DFT (LDA) predicts that monoclinic Pt-Ni compound PtNi [C2/m] has a density of states within about 0.4 eV of the Fermi level of 1.556 states/eV per atom, a spin polarisation near the Fermi level of -39.30 % and a largest spin moment on one atom of 0.690 μB. When Ni0.5Pt0.5 (alloy, Fm-3m) is measured, the ordered moment is 0.28 μB (for Ni, magnetic diffuse neutron scattering).
vdW-DF-cx gives CaZn3Cu2 [P6/mmm] a density of states within about 0.4 eV of the Fermi level of 0.424 states/eV per atom.
DFT-r2SCAN predicts that Ga incorporated on the Ge sublattice (Ga_Ge) (next to 3 Ge and 1 Sn) in rhombohedral SnGe2C [R3m] (on 1 of 14 sublattice sites) has a density of states within about 0.4 eV of the Fermi level of 0.097 states/eV per atom.
revTPSS gives cubic Hf4C3N [Pm-3m] a density of states within about 0.4 eV of the Fermi level of 0.192 states/eV per atom.
TPSS predicts that hexagonal ordered Ta0.5Nb0.5N [P-6m2] has a density of states within about 0.4 eV of the Fermi level of 0.181 states/eV per atom.
r²SCAN+SOC gives a neutral Ir antisite on the W site (Ir_W) in tetragonal tungsten iridium oxide (WIrO4) [I41md] (periodic cell with 24 atoms) a density of states within about 0.4 eV of the Fermi level of 0.378 states/eV per atom.
optB88-vdW gives C14 ZrAl2 [P63/mmc] a density of states within about 0.4 eV of the Fermi level of 0.380 states/eV per atom.
DFT-r2SCAN gives a neutral As antisite on the Nb site (As_Nb) in tetragonal niobium arsenide (NbAs2) [I4/mmm] (periodic cell with 27 atoms) a density of states within about 0.4 eV of the Fermi level of 0.408 states/eV per atom.
DFT-r2SCAN predicts that Al incorporated on the Sn sublattice (Al_Sn) in monoclinic ordered Sn0.25Si0.75 [C2/m] (on 1 of 8 sublattice sites) has a density of states within about 0.4 eV of the Fermi level of 0.119 states/eV per atom.
r²SCAN+rVV10 predicts that Ga incorporated on the Si sublattice (Ga_Si) (site 2 of 3) in monoclinic Pd2Pt2GeSi3 [Pm] (8.33% Ga-doped) has a density of states within about 0.4 eV of the Fermi level of 0.245 states/eV per atom.
AM05 predicts that Hf6O [P-31c] has a density of states within about 0.4 eV of the Fermi level of 0.597 states/eV per atom.
LDA (VWN) predicts that rhombohedral Rh-Co-Ni compound Rh3CoNi2 [R32] has a density of states within about 0.4 eV of the Fermi level of 1.433 states/eV per atom, a spin polarisation near the Fermi level of -15.31 % and a largest spin moment on one atom of 1.921 μB.